Calculated properties

We ran LDA on Li2MnN2 (space group P-3m1, #164) and found that its computed max. energy gap near EF is 0.391 eV and its computed E_LUMO − E_HOMO is 0.391 eV.

When Cd2O6SnTi (space group R3, #146) is calculated with LDA, the computed max. energy gap near EF is 2.108 eV and the computed E_LUMO − E_HOMO is 2.108 eV.

We ran PBE on a neutral vacancy on the Sb sublattice (VSb) in PbSb2O6-type O6Sb2Sr (27 atoms per supercell) and found that its computed max. energy gap near EF is 2.305 eV and its computed E_LUMO − E_HOMO is 0.360 eV. Experiment gives undoped O6Sb2Sr (P-31m) a band gap of 5.0 eV (powder, optical).

When Sb substituting for Hf in HfSnS4 (space group P-3m1) (25% Sb) is calculated with LDA, the computed max. energy gap near EF is 0.398 eV and the computed E_LUMO − E_HOMO is 0.000 eV.

When a neutral vacancy on the Ga sublattice (VGa) in calcite-type BGaO3 (40 atoms per supercell) is calculated with PBE, the computed max. energy gap near EF is 4.284 eV and the computed E_LUMO − E_HOMO is 0.000 eV.

When Ba3O9Ti2Zr (space group Amm2, #38) is calculated with MS2, the computed max. energy gap near EF is 2.915 eV and the computed E_LUMO − E_HOMO is 2.915 eV.

When a N dopant on an O site (NO) (next to 3 Hf) in HfO4Ti (space group Pmma, #51) (12.5% N doping) is calculated with LDA (VWN), the computed max. energy gap near EF is 1.016 eV and the computed E_LUMO − E_HOMO is 0.000 eV. As measured, HfO4Ti (orthorhombic, Pbcn) has an optical gap of 3.42 eV (film, annealed, indirect allowed transition, XPS Hf:Ti 0.38:0.62, optical absorption).

We ran PBEsol on an Ag dopant on a Zn site (AgZn) in As3Li4PZn4 (space group P-43m, #215) (1 in every 8 substituted) and found that its computed max. energy gap near EF is 0.689 eV and its computed E_LUMO − E_HOMO is 0.000 eV.

When a neutral vacancy on the Si sublattice (VSi) in beta-N4Si3 (28 atoms per supercell) is calculated with LDA (remark: doubtful: the moment doesn't fit the electron count, so bands are partly filled on this k-mesh), the computed max. energy gap near EF is 3.576 eV and the computed E_LUMO − E_HOMO is 0.000 eV. Experiment gives undoped N4Si3 (amorphous) a band gap of 5.0 eV (approximate value).

We ran HSE06@PBE on a neutral F vacancy in LiBaF3 (space group Pm-3m) (40-atom cell) and found that its computed max. energy gap near EF is 6.714 eV, its computed E_LUMO − E_HOMO is 1.435 eV, its cell spin magnetic moment is 1 μ_B and its maximum atom-resolved spin moment is 0.023 μ_B. When undoped LiBaF3 (Pm-3m) is measured, the optical gap is 10.08 eV (single crystal, VUV absorption edge).

We ran PBE on Ba substituting for Cs in CsI3 (space group Pnma) (12.5% Ba) and found that its computed max. energy gap near EF is 0.895 eV and its computed E_LUMO − E_HOMO is 0.000 eV. In the lab, undoped CsI3 (Pnma) shows a band gap of 1.79 eV (single crystal).

When a N dopant on an O site (NO) (site 1 of 5) in triclinic B2Mg2O5 (5% N doping) is calculated with r2SCAN, the computed max. energy gap near EF is 3.095 eV and the computed E_LUMO − E_HOMO is 2.122 eV.

We ran HSE06@PBE on a 2D sheet of H2MgO2 and found that its computed max. energy gap near EF is 4.941 eV and its computed E_LUMO − E_HOMO is 4.941 eV.

When Cl4CsK3 (space group Pm-3m, #221) is calculated with HSE06@PBE, the computed max. energy gap near EF is 5.873 eV and the computed E_LUMO − E_HOMO is 5.873 eV.

When a Hf dopant on a Ti site (HfTi) (5-fold site) in O9Pb3Ti2Zr (space group Pm, #6) (1 in every 4 substituted) is calculated with LDA, the computed max. energy gap near EF is 2.216 eV and the computed E_LUMO − E_HOMO is 2.216 eV.

When a neutral vacancy on the O sublattice (VO) (site 3 of 4) in CsH4LiO5S (space group Cm, #8) (24 atoms per supercell) is calculated with HSE06@PBE, the computed max. energy gap near EF is 5.577 eV and the computed E_LUMO − E_HOMO is 5.577 eV.